{"formula": "MnMg2O3", "sg": "#71", "case": "Al incorporated on the Mn sublattice, 1 out of 6", "xc": "optPBE-vdW", "remark": "doubtful: it includes the strain energy of another functional's geometry", "substitution energy [eV]": -1.1}
{"formula": "Y4InSe3", "sg": "I4/mmm", "case": "(100) surface, 14.5 Å film", "xc": "DFT (LDA)", "work function [eV]": 3.6}
{"formula": "PtTl2Cl5Br", "sg": "#107", "case": "(100) slab, 6.9 Å thick film", "xc": "hybrid DFT (HSE06)", "calculated smallest direct gap [eV]": 3.044}
{"formula": "orthorhombic bismuth manganite", "case": "(100) slab, 5.6 Å thick film", "xc": "HISS", "net magnetic moment [μB per atom]": 0.8}
{"formula": "CuY2Ca", "sg": "#123", "xc": "DFT (r2SCAN)", "density of states within about 0.4 eV of the Fermi level [states/eV per atom]": 1.032}
{"formula": "TaPd6Bi", "sg": "P4/mmm", "case": "neutral Pd vacancy (next to 8 Pd and 4 Ta), 32-atom cell, from the pure elements", "xc": "r2SCAN+SOC", "remark": "doubtful: it includes the strain energy of another functional's geometry", "formation energy [eV]": 1.9}
{"formula": "RbCsTe3", "sg": "#36", "case": "(110) slab, 13.7 Å thick film", "xc": "DFT (PBEsol)", "electron affinity [eV]": 3.2}
{"formula": "GaCu2AgTe4", "sg": "#38", "xc": "hybrid DFT (HSE06)", "density of states within about 0.4 eV of the Fermi level [states/eV per atom]": 0.397}
{"formula": "Na2RbAs", "sg": "#59", "xc": "DFT (r2SCAN)", "formation energy [eV per atom]": -0.5}
{"formula": "TiPdNiSn", "sg": "F-43m", "case": "neutral Pd vacancy, 32-atom cell", "xc": "DFT (r2SCAN)", "density of states within about 0.4 eV of the Fermi level [states/eV per atom]": 0.610}
{"formula": "NiPd", "sg": "#12", "case": "(001) slab, 8.6 Å thick film", "xc": "DFT (PBEsol)", "net magnetic moment [μB per atom]": 0.5}
{"formula": "CuZr2Hf", "sg": "#123", "xc": "DFT (r2SCAN)", "volume [Å³ per atom]": 20}
{"formula": "Ru6TiSi5", "sg": "#65", "xc": "DFT (r2SCAN)", "lattice constant a [Å]": 4.146, "lattice constant b [Å]": 12.47, "lattice constant c [Å]": 5.865, "density [g/cm³]": 8.704, "mean distance to the nearest neighbour [Å]": 2.517, "shortest distance between two atoms [Å]": 2.501}
{"formula": "AgNi2Te3", "sg": "#164", "xc": "DFT (r2SCAN)", "lattice constant a [Å]": 7.627, "lattice constant c [Å]": 5.271}
{"formula": "skippenite (Bi2Se2Te)", "sg": "#166", "case": "Re incorporated on the Bi sublattice, 1 out of 14", "xc": "r2SCAN+rVV10", "remark": "doubtful: the run may have ended in a false, metastable or unconverged electronic or spin state", "calculated widest gap near the Fermi level [eV]": 0.368, "calculated gap between filled and empty levels [eV]": 0.000, "measured": "undoped Bi2Se2Te (alloy, R-3m): band gap 0.25 eV (ARPES at 10-80 K)"}
{"formula": "FeBaO3", "sg": "#221", "case": "Eu incorporated on the Ba sublattice, 1 out of 7", "xc": "DFT (PBEsol)", "lattice constant a [Å]": 3.867, "mean distance from the doped site to its 12 nearest neighbours [Å]": 2.653, "change in volume per atom [%]": -1.438}